Simulation summary

PBEsol predicts that InAg7O4 (C2/m) has a smallest first-neighbour distance of oxygen of 2.056 Å and a largest O–ligand distance in the first coordination shell of 2.283 Å.
PET-OMat-S (machine-learned potential) gives BaSrMo$_2$O$_6$ (P4/mmm, tetragonal) (-1.2% biaxial strain in the (001) plane) an E$_{strain}$ of 2.420 meV per atom and a ⟨σ$_∥$⟩ (tension positive) of -2.425 GPa.
MACE-MPA-0 (machine-learned potential) predicts that TiNb3Li4 (Im-3m) (-1% biaxial strain in the (111) plane) has a V/N of 15 Å³/atom.
LDA predicts that RuCoAl$_2$ (P4/mmm, tetragonal) has a V/N of 12 Å³/atom.
HSEsol predicts that geikielite (MgTiO$_3$) has a calculated band gap of 5.2 eV. As measured, it has a band gap of 3.7 eV (298 K).
r2SCAN gives ZrTi$_6$PtSi$_8$ (Pm, monoclinic) (+1.5% uniaxial strain along [001]) a V/N of 15 Å³/atom.
PBE+SOC predicts that LiInTe2 (Fd-3m) (remark: doubtful) has a DOS within ~0.4 eV of E$_F$ of 0.267 states/eV per atom.
PBE+U predicts that Mg$_2$Co$_2$Ir$_2$O$_9$ (P$\bar{3}$c1, trigonal) has a largest local magnetic moment (spin contribution) of 2.440 Bohr magnetons.
PET-OMat-S (machine-learned potential) gives VTa$_2$NbS$_8$ (Pmmm, orthorhombic) (-3% biaxial strain in the (001) plane) a V/N of 19 Å³/atom.
PBE gives Y3Os4Fe4C6 (Fmmm) a magnetic moment of 0.0 μ_B/atom.
r2SCAN gives B$_2$NSb (R3m, rhombohedral) a DOS within ~0.2 eV of E$_F$ of 0.168 states/eV per atom and an average electron speed at the Fermi level of 4.193 10⁵ m/s.
HSE06@PBE gives MgZn$_3$O$_4$ (I$\bar{4}$2m, tetragonal) (+0.75% biaxial strain in the (001) plane) a calculated minimum vertical band gap of 2.949 eV. As measured, Mg0.25Zn0.75O (alloy, wurtzite, P63mc) has a band gap of 3.8 eV (film, 300 K, optical absorption).